ZrAgAl in I4mm, (100) surface, 10.6 Å film; r2SCAN+SOC; average DOS within approximately ±0.2 eV of the Fermi level 0.704 states/eV per atom
N1 Si1 Zr3(100) slab in Cmcm, 3.4 Å film; DFT-LDA (remark: doubtful: it includes the strain energy of another functional's geometry); E_surf 2.2 J/m²
I6 Li2 Te1 in R-3, 2D form, 2 layers; r2SCAN+rVV10+SOC; conduction-band effective mass 1.60 mₑ
titanium palladium silicide (Ti2PdSi2) in P4/mbm, neutral Si-on-Ti antisite defect, 30-atom cell, from the pure elements; r²SCAN; energy of formation 3.4 eV
Rh-Pt-Ni-Al compound RhPtNiAl3 in P4mm; DFT-LDA; average DOS within approximately ±0.4 eV of the Fermi level 0.397 states/eV per atom
yttrium rhodium gallium silicide (YRh2GaSi) in P4/nmm, (100)-oriented surface, 8.1 Å film; BEEF-vdW; workfunction 4.2 eV
NbW2Ge2Si4 in I4mm; r2SCAN+SOC; average DOS within approximately ±0.2 eV of the Fermi level 0.219 states/eV per atom
lanthanum cobalt boride (LaCo4B4) in P4_2/n, (001)-oriented surface, 7.5 Å film; HSE; workfunction 3.6 eV
W-Pt compound WPt5 in R32; HSE; average DOS within approximately ±0.2 eV of the Fermi level 0.602 states/eV per atom
Hf6 P1 Si2(10-10) slab in P-62m, 6.2 Å film; SOGGA (remark: doubtful: it includes the strain energy of another functional's geometry); E_surf 2.6 J/m²
La-Y-Pt compound La2YPt2 in P4/mbm, neutral Y-on-Pt antisite defect, 30-atom cell; vdW-DF-cx; average DOS within approximately ±0.4 eV of the Fermi level 1.025 states/eV per atom
Mg-Pd-Cu compound Mg3PdCu in Cmcm; PET-OMat-S (machine-learned potential); minimum optical phonon frequency ω_min at the Γ point (imaginary modes negative) 55.18 cm-1
Nb-Pd compound NbPd2 in I4/mmm, (100)-oriented surface, 10.0 Å film; mBEEF; workfunction 4.3 eV
Ge2 S1 Se1 in Pmc2_1; GLLB-SC; computed min. direct gap 1.808 eV [lab value: Ge2 S1 Se1 (alloy, Pnma): smallest direct gap 1.38 eV (polarised absorption and photoreflectance)]
Ti-In compound Ti4In3 in P6_3/m, (10-10)-oriented surface, 13.8 Å film; r2SCAN+D3(BJ)-ATM; workfunction 3.7 eV
barium iridium rhodium phosphide (BaIrRhP2) in I-4m2; HISS; computed VBM–CBM gap 0.0 eV
Mg-Au-In compound Mg4Au2In in R-3m, (10-11)-oriented surface, 7.9 Å film; GGA-PBEsol (remark: doubtful); average DOS within approximately ±0.2 eV of the Fermi level 0.346 states/eV per atom
Cd4 Se1 Te3 in Pm, neutral Cd-on-Te antisite defect (site 4 of 6), 32-atom cell, from the pure elements; HSE (remark: doubtful: it includes the strain energy of another functional's geometry); energy of formation 3.2 eV
Ca-Pd-Cu-Ga compound CaPdCuGa in R3m, (11-20)-oriented surface, 17.1 Å film; GGA-PBEsol; average DOS within approximately ±0.2 eV of the Fermi level 0.483 states/eV per atom
V7Pd in Im-3m; DFT-LDA (remark: doubtful: the average over energy may be far from the value at the Fermi level itself, and can even change the other way); average DOS within approximately ±0.4 eV of the Fermi level 1.301 states/eV per atom
Cd5 S3 Se3 Zn1 in R3, neutral vacancy on the Se sublattice (site 1 of 3), 24-atom cell, from the pure elements; PET-OMat-S (machine-learned potential); energy of formation 2.5 eV
Mo-Ni compound MoNi3 in P6_3/mmc, (10-10)-oriented surface, 4.3 Å film; DFT-LDA; average DOS within approximately ±0.2 eV of the Fermi level 0.770 states/eV per atom
titanium molybdenum silicide (Ti4Mo2Si5) in C2/c, Ge at the Si position (next to 4 Mo, 3 Si and 3 Ti), 1 in 20; TM; average DOS within approximately ±0.4 eV of the Fermi level 0.498 states/eV per atom
Cu2 S1 Te1 in P4mm; r2SCAN+D3(BJ); average DOS within approximately ±0.4 eV of the Fermi level 0.586 states/eV per atom
Sc4PdNi3 in R-3m, (10-10) surface, 3.9 Å film; r2SCAN+rVV10; workfunction 2.9 eV
Zn-Al compound ZnAl in P4/mmm, Cd at the Zn position, 1 in 16; HSE; average DOS within approximately ±0.4 eV of the Fermi level 0.298 states/eV per atom
Ru-Co-Ni-Al compound Ru2CoNi2Al5 in P4mm; GGA-PBEsol; average DOS within approximately ±0.2 eV of the Fermi level 0.398 states/eV per atom; isotropic shear modulus μ (Hill approximation) 110.3 GPa; modulus of elasticity (Hill average) 277.6 GPa; second-order elastic constant C11 297.3 GPa; second-order elastic constant C12 141.2 GPa; second-order elastic constant C13 127.2 GPa
ZrMnZn4 in F-43m, neutral Mn-on-Zn antisite, 24-atom cell; r²SCAN; average outward displacement of the defect's nearest neighbors 0.000 Å; largest displacement of a host atom 0.038 Å
Ru-Ir compound Ru2Ir in P-3m1, (10-10)-oriented surface, 7.0 Å film; DFT-LDA; average DOS within approximately ±0.2 eV of the Fermi level 1.230 states/eV per atom
Cd4 Hg1 Se1 Te4 in Cm, Zn at the Cd position (site 4 of 4), 1 in 12; r2SCAN+D3(BJ)-ATM; ΔE_sub 0.0 eV
chromium cobalt iridium carbide (Cr2CoIrC) in C2/m; MS-PBEl; average DOS within approximately ±0.4 eV of the Fermi level 0.925 states/eV per atom
Re1 S3 Se3 W2 in Cm, 2D form, 2 layers; r2SCAN+D3(BJ); energy of cleavage 0.5 J/m²